{"formula": "Cd2MgSe3", "sg": "P3m1", "xc": "PBEsol", "mean electron effective mass [m_e]": 0.10}
{"formula": "ScBAlN3", "sg": "P3m1", "xc": "PBEsol", "lowest optical phonon at the zone centre (negative if imaginary) [cm⁻¹]": -37.14, "mean electronic relative permittivity": 6.156}
{"formula": "Al3PAs2", "sg": "Imm2", "xc": "PBEsol", "lowest optical phonon at the zone centre (negative if imaginary) [cm⁻¹]": 92.04, "mean electronic relative permittivity": 9.123, "long-wavelength refractive index (mean over directions)": 3.021}
{"formula": "SrAl2Si2", "sg": "P-3m1", "xc": "r2SCAN", "density of states within about 0.2 eV of the Fermi level [states/eV per atom]": 0.088, "melting point [K]": 1296, "lab value": "melting point 1293 K (thermal analysis)"}
{"formula": "SrCd4S5", "sg": "R-3m", "case": "6 GPa", "xc": "PBEsol", "change in volume [%]": -6.491}
{"formula": "NaAgH2O2", "sg": "Pm", "xc": "MACE-MPA-0 (machine-learned potential)", "formation energy [eV/atom]": -0.99}
{"formula": "YRe2SiC", "sg": "Cmcm", "xc": "revTPSS", "calculated band gap [eV]": 0.00}
{"formula": "Ta", "sg": "Im-3m", "xc": "revPBE", "density of states within about 0.2 eV of the Fermi level [states/eV per atom]": 1.335, "mean Fermi velocity [10⁵ m/s]": 5.929, "Drude plasma energy (mean over directions) [eV]": 8.739, "resistivity times mean free path, ρλ (mean over directions) [10⁻¹⁶ Ω m²]": 4.298, "lab value": "plasma energy 6.2 eV"}
{"formula": "TiZrC2", "sg": "P4/mmm", "case": "on the lattice of TiTaC2", "xc": "SevenNet-0 (machine-learned potential)", "shear modulus (Hill average) [GPa]": 176.6, "Young's modulus (Hill average) [GPa]": 444.4, "elastic constant C11 [GPa]": 527.9, "elastic constant C12 [GPa]": 286.0, "elastic constant C13 [GPa]": 84.22, "elastic constant C33 [GPa]": 792.8}
{"formula": "ordered Ge0.5Si0.5O2", "sg": "P2/c", "case": "+2% biaxial (001) strain at constant perpendicular cell length", "xc": "PBE", "remark": "doubtful", "energy relative to the unstrained cell [meV/atom]": 10.95}
{"formula": "AlN", "case": "ultrathin sheet", "xc": "LDA", "ionization energy [eV]": 5.63}
{"formula": "RbKAs2F12", "sg": "P-1", "case": "+1.6% biaxial strain in the (001) plane", "xc": "r2SCAN", "volume [Å³/atom]": 14.7}
{"formula": "TaSi5C6", "sg": "P31m", "xc": "GFN1-xTB (tight binding)", "density of states within about 0.4 eV of the Fermi level [states/eV per atom]": 0.359, "shear modulus (Hill average) [GPa]": 81.45, "Young's modulus (Hill average) [GPa]": 213.4, "elastic constant C11 [GPa]": 294.6, "elastic constant C12 [GPa]": 141.4, "elastic constant C13 [GPa]": 112.8}
{"formula": "Cr3Re7", "sg": "P3m1", "xc": "MACE-MPA-0 (machine-learned potential)", "formation energy [eV/atom]": 0.14}
{"formula": "In8Te3Se3S2", "sg": "Pm", "xc": "r2SCAN+D3(BJ)", "volume [Å³/atom]": 31.2}
{"formula": "Hf2GeSiO8", "sg": "I-4", "case": "+3% uniaxial strain along [100], other dimensions held", "xc": "PBEsol", "remark": "doubtful", "energy relative to the unstrained cell [meV/atom]": 11.21}
{"formula": "TiMo", "sg": "Pm-3m", "xc": "EAM (force field)", "elastic Debye temperature [K]": 448.2}
{"formula": "MnNiP", "sg": "P-62m", "case": "+0.8% biaxial strain parallel to (0001)", "xc": "PBE+rVV10L", "net magnetic moment [μB/atom]": 0.79}
{"formula": "LiRhAl2", "sg": "Fm-3m", "xc": "PBEsol", "lattice constant a [Å]": 6.002, "density [g/cm³]": 5.033, "mean distance to the nearest neighbour [Å]": 2.599, "lab value": "a = 5.977 Å (diffraction)"}
{"formula": "TaW6", "sg": "Fmmm", "case": "-2% biaxial strain in the (010) plane", "xc": "EAM (force field)", "energy relative to the unstrained cell [meV/atom]": 22.48, "mean in-plane stress, positive in tension [GPa]": -11.62}
{"formula": "TiMoCo4", "sg": "F-43m", "xc": "PET-OMat-S (machine-learned potential)", "bulk modulus [GPa]": 196}
{"formula": "VMoGe4", "sg": "P21/m", "case": "-3% [100] uniaxial strain, lateral dimensions fixed", "xc": "PBEsol", "density of states within about 0.4 eV of the Fermi level [states/eV per atom]": 0.422, "energy relative to the unstrained cell [meV/atom]": 12.95, "uniaxial stress, positive in tension [GPa]": -9.148}
{"formula": "Ge2Sn2S3Se", "sg": "Pm", "xc": "PBEsol", "density [g/cm³]": 5.253, "mean distance to the nearest neighbour [Å]": 2.660, "lattice constant a [Å]": 6.876, "lattice constant b [Å]": 3.934, "lattice constant c [Å]": 6.891, "β of the conventional cell [°]": 108.9}
{"formula": "CTiO4", "sg": "F-43m", "xc": "WC", "remark": "doubtful", "hole mass (harmonic mean over directions) [m_e]": 1.560}